First-principles data

r2SCAN meta-GGA predicts that ordered Sc0.625In0.375N (#71) has a cell volume per atom of 12 A^3/atom. BEEF-vdW gives ordered Sn0.5Ge0.2Si0.3 (#44) a cell volume per atom of 29 A^3/atom. PET-OMat-S (machine-learned potential) predicts that IrPt3 (#65) has a cell volume per atom of 15 A^3/atom. r2SCAN meta-GGA gives CuHg2As2O8 (P-1) (remark: doubtful: two programs disagree under PBEsol) a cell volume per atom of 14 A^3/atom. HSE12 predicts that Ti3Au2 (#139) has a cell volume per atom of 17 A^3/atom. HSE06 hybrid DFT predicts that Na2YBiSe4 (#10) has a cell volume per atom of 26 A^3/atom. r2SCAN meta-GGA predicts that Sn2Si2CGe3 (#38) (at 6 GPa) has a cell volume per atom of 20 A^3/atom. optB88-vdW gives Heusler ZrPd2In a cell volume per atom of 18 A^3/atom. DFT-LDA gives MgIr2Ga (#123) (+1.5% biaxial strain in the (100) plane) a cell volume per atom of 14 A^3/atom. r²SCAN+rVV10 predicts that PtNi2Ge4 (#166) has a cell volume per atom of 15 A^3/atom. HSE06+D3(BJ) predicts that Ga4SeS5 (Cm) has a cell volume per atom of 20 A^3/atom. r2SCAN meta-GGA predicts that BaTiP2S8 (#147) (+3% biaxial strain in the (0001) plane) has a cell volume per atom of 23 A^3/atom. DFT-LDA gives TaTi5C3N3 (#99) a cell volume per atom of 10 A^3/atom. AM05 gives SrPd2SnP (#107) a cell volume per atom of 20 A^3/atom. DFT (PBEsol) predicts that chalcopyrite AgAlS2 (I-42d) has a cell volume per atom of 21 A^3/atom. When it is measured, the volume is 20.80 Å³/atom (diffraction). Stillinger-Weber (force field) predicts that ordered Cd0.25Hg0.25Zn0.5S (#160) has a cell volume per atom of 22 A^3/atom. r2SCAN meta-GGA gives In2SeBr4 (#139) a cell volume per atom of 35 A^3/atom. HSE06 hybrid DFT predicts that ordered Sr3Si0.5Ge0.5O (#44) (at 1 GPa) has a cell volume per atom of 25 A^3/atom. DFT-LDA predicts that MgCoGa (I4mm) has a cell volume per atom of 14 A^3/atom. r2SCAN meta-GGA predicts that Ba2LuAgO4 (#123) has a cell volume per atom of 19 A^3/atom. PET-OMat-S (machine-learned potential) gives PdCuO2 (R-3m) a cell volume per atom of 11 A^3/atom. optB88-vdW predicts that KAuBr2 (R-3m) has a cell volume per atom of 44 A^3/atom. SCAN predicts that NbRu4Al3 (Pmmm) has a cell volume per atom of 14 A^3/atom. DFT (PBEsol) gives PdNiSi (#129) a cell volume per atom of 12 A^3/atom. PET-OMAD-S (machine-learned potential) gives SnCuP (#189) a cell volume per atom of 17 A^3/atom. MACE-MPA-0+D3(BJ) (machine-learned potential) predicts that In4Al4NAs7 (R3m) (at 1 GPa) has a cell volume per atom of 23 A^3/atom. PET-OMat-S (machine-learned potential) gives β-gallium(III) selenide (+4.5% biaxial strain in the (010) plane) a cell volume per atom of 28 A^3/atom. Measurements on unstrained Ga2Se3 (Cc) find a volume of 24.56 Å³/atom (diffraction). r²SCAN+D3(BJ) gives ZrPt2S3Se3 (P3m1) a cell volume per atom of 21 A^3/atom. r2SCAN meta-GGA predicts that Zn2TaN3 (#36) has a cell volume per atom of 13 A^3/atom. TM gives AlB4N5 (#119) (at 5 GPa) a cell volume per atom of 7 A^3/atom. DFT (PBEsol) predicts that Mn2GaSi (P4/mmm) has a cell volume per atom of 12 A^3/atom. DFT (PBEsol) predicts that La2Zn2AsSbO2 (#99) has a cell volume per atom of 19 A^3/atom.